Calculations on C5FeO5 (C2/c) (at 1 gigapascals) with mBEEF yield a calculated min. direct gap of 3.793 eV.
Calculations on K2CO3 (P21/m) with TASK yield an electron effective mass m* of 6.20 m_0.
With r²SCAN, we obtain for Mn3Al5 (Cmmm) (remark: doubtful: it includes the strain energy of another functional's geometry) a formation energy per atom of -0.28 eV per atom.
Calculations on C18H15ClF3NO (P1) with LDA (remark: doubtful) yield a direction-averaged hole mass m_h (harmonic mean) of 4.771 m_0.
With RS-DDH, we obtain for C12H6Se6 (C2/c) (at 2 gigapascals) a calculated min. direct gap of 1.936 eV.
With r²SCAN, we obtain for WAs (Cmcm) a lattice constant a of 3.264 Å, a length of lattice vector b of 9.012 Å, a c-axis length of 12.94 Å, a crystallographic density D_x of 13.55 g/cm³, a ⟨d_NN⟩ of 2.574 Å and a minimum first-shell coordination distance d_min of As of 2.543 Å.
Calculations on Li2ZnGeS4 (I-42m) with r²SCAN yield a formation energy per atom of -1.04 eV per atom.
Calculations on VPd6In (P4/mmm) (at 5 gigapascals) with rVV10 yield a volume per atom of 15.4 Å3/atom.
Calculations on MgNiC2 (P4/nmm) with HSE06 yield a K_0 of 149 GPa.
With PBEsol, we obtain for Ca2ZnO3 (P-3m1) a direction-averaged hole mass m_h (harmonic mean) of 0.879 m_0, a G_VRH of 47.72 GPa, a Young's modulus (Voigt–Reuss–Hill average) of 127.9 GPa, a single-crystal elastic constant C11 of 208.6 GPa and a single-crystal elastic constant C12 of 114.9 GPa.
With OFR2, we obtain for Ag6CdIn (P4/mmm) a volume per atom of 17.7 Å3/atom.
With r2SCAN+rVV10, we obtain for Ni7CuIn4 (P-6m2) (remark: doubtful: it includes the strain energy of another functional's geometry) a formation energy per atom of -0.02 eV per atom.
With PBE0, we obtain for AlBiO3 (C2/m) a calculated energy gap of 4.22 eV.
Calculations on In3Sc2P5 (R-3m) with r²SCAN yield a formation energy per atom of -0.64 eV per atom.
Calculations on Fe2Al3Ga (Fd-3m) with LDA yield a density of states N(E) averaged over approximately E_F ± 0.4 eV of 0.678 states/eV per atom.
Calculations on W2Si3C5 (Imm2) (ε_[010] = +3%, uniaxial) with LDA (remark: doubtful: the cells may differ in a second way, such as a distortion that only some of them made, so their differences needn't come from the stated change) yield a density of states N(E) averaged over approximately E_F ± 0.2 eV of 0.571 states/eV per atom, an E(ε) − E(0) of 10.26 meV per atom and an applied uniaxial stress (σ > 0 for tension) of -0.587 GPa.
Calculations on HfMn2Ga4 (Immm) with PBEsol yield a calculated energy gap of 0.00 eV.
Calculations on C2N2S3 (Pnma) with HSE06+D3 yield a volume per atom of 20.5 Å3/atom. In the lab, it shows a volume of 20.20 Å³/atom (diffraction).
With mBEEF, we obtain for Ca4Ni4Al (C2/m) (remark: doubtful) a density of states N(E) averaged over approximately E_F ± 0.2 eV of 0.493 states/eV per atom.
Calculations on Mn5Ge (P-62m) with r2SCAN+rVV10 yield a density of states N(E) averaged over approximately E_F ± 0.2 eV of 0.740 states/eV per atom.
With HISS, we obtain for C10H18Br2N4S2Sn (P-1) (ε_[010] = +1.2%, uniaxial) (remark: doubtful: the cells may differ in a second way, such as a distortion that only some of them made, so their differences needn't come from the stated change) a calculated energy gap of 4.97 eV.
Calculations on Ca2SnPbAsP (P4mm) with SCAN+rVV10 yield a density of states N(E) averaged over approximately E_F ± 0.2 eV of 0.231 states/eV per atom.
With GFN1-xTB (tight binding), we obtain for Al5PAs4 (R-3m) (ε_[0001] = +2.4%, uniaxial) an E(ε) − E(0) of 1.930 meV per atom and an applied uniaxial stress (σ > 0 for tension) of 1.385 GPa.
Calculations on Sr6Pt2Au (P-31m) with HSE06 yield a density of states N(E) averaged over approximately E_F ± 0.2 eV of 0.424 states/eV per atom.
With HSE06, we obtain for In6AlGaPtO8 (F-43m) (remark: doubtful: it includes the strain energy of another functional's geometry) a formation energy per atom of -1.68 eV per atom.
With r²SCAN, we obtain for Mo2Cr3C2 (C2/m) (ε_[100] = +2.4%, uniaxial) (remark: doubtful: the average over energy may be far from the value at the Fermi level itself, and can even change the other way) a density of states N(E) averaged over approximately E_F ± 0.2 eV of 0.631 states/eV per atom.
With r2SCAN+rVV10, we obtain for C18H16S2 (P21/c) an electron effective mass m* of 2.61 m_0.
With rMS-RPBEl, we obtain for V7Rh (I4/mmm) (-2% biaxial strain in the (001) plane) an E(ε) − E(0) of 12.21 meV per atom and a mean biaxial stress (tension positive) of -8.007 GPa.
With GFN1-xTB (tight binding), we obtain for SnPb2Si13 (P-42m) a K_0 of 72 GPa.
Calculations on TiNi2Al5 (P2/m) with MACE-MPA-0 (machine-learned potential) yield a G_VRH of 48.02 GPa, a Young's modulus (Voigt–Reuss–Hill average) of 126.9 GPa, a Poisson's ratio (Voigt–Reuss–Hill average) of 0.321, a v_L (polycrystal) of 6.434 km/s, a transverse sound velocity v_t of the polycrystalline aggregate of 3.302 km/s and a Debye temperature (elastic) of 455.3 K.
With r2SCAN+D3(BJ)-ATM, we obtain for Mg2Zn3Te2O3 (P1) a formation energy per atom of -1.37 eV per atom.
Calculations on MnN2S2 (P-3m1) with rSCAN yield a net magnetic moment μ of 0.60 μB/atom.